Calculated properties

Formula & Space group & System & Theory & Remark & Cell volume per atom [Å3/atom] & expt. \\
\hline
double perovskite NaLa2TaO6 & - & +3% uniaxial strain along [100] & GGA-PBEsol & - & 14 & - \\
LaAuSb2 & P4/nmm & - & HSE & - & 26 & volume = 25.66 Å³/atom (diffraction) \\
Sc2ZrIn & Pmmm, no. 47 & - & MS-B86bl & - & 23 & - \\
Zn4Si3GeN8 & P1 & - & r²SCAN & - & 11 & - \\
ordered In0.5Al0.5P0.75As0.25 & R3m, no. 160 & +1% uniaxial strain along [0001] & mBEEF & - & 24 & - \\
AlSe & R-3m, no. 166 & - & DFT-LDA & - & 24 & - \\
wurtzite BP & P63mc, no. 186 & +0.75% biaxial strain in the (11-20) plane & GGA-PBEsol & - & 12 & unstrained BP (F-43m): volume = 11.68 Å³/atom (diffraction) \\
kesterite Ag2ZnSiS4 & - & -0.8% uniaxial strain along [110] & HISS & - & 21 & - \\
Lu2BiAsO8 & C2 & +1.2% biaxial strain in the (001) plane & PET-OMat-S (machine-learned potential) & doubtful: the cells may differ in a second way, such as a distortion that only some of them made, so their differences needn't come from the stated change & 12 & - \\
CuReO4 & I-4 & - & GGA-PBEsol & - & 25 & - \\
Ta3Nb2Ag & P4/mmm, no. 123 & - & SevenNet-l3i5 (machine-learned potential) & doubtful: it relaxed to a cell whose proportions differ from the given one's by over 8% & 18 & - \\
CaZnSn & F-43m, no. 216 & - & HSE12 & - & 25 & CaZnSn (P63mc): volume = 23.86 Å³/atom (diffraction) \\
Ge-IV & - & - & HISS & - & 21 & Ge (Fd-3m): volume = 22.64 Å³/atom (298 K, diffraction) \\
PdNi2Al & P4/mmm & -1.5% uniaxial strain along [001] & HISS & doubtful: it relaxed to a cell whose proportions differ from the given one's by over 8% & 13 & - \\
Al2B3N4As & Imm2, no. 44 & - & GGA-PBEsol & - & 9 & - \\
β-V2O5 & P21/m, no. 11 & +2.4% biaxial strain in the (001) plane & optB88-vdW & - & 12 & unstrained V2O5 (Pmmn): volume = 12.80 Å³/atom (292 K, diffraction) \\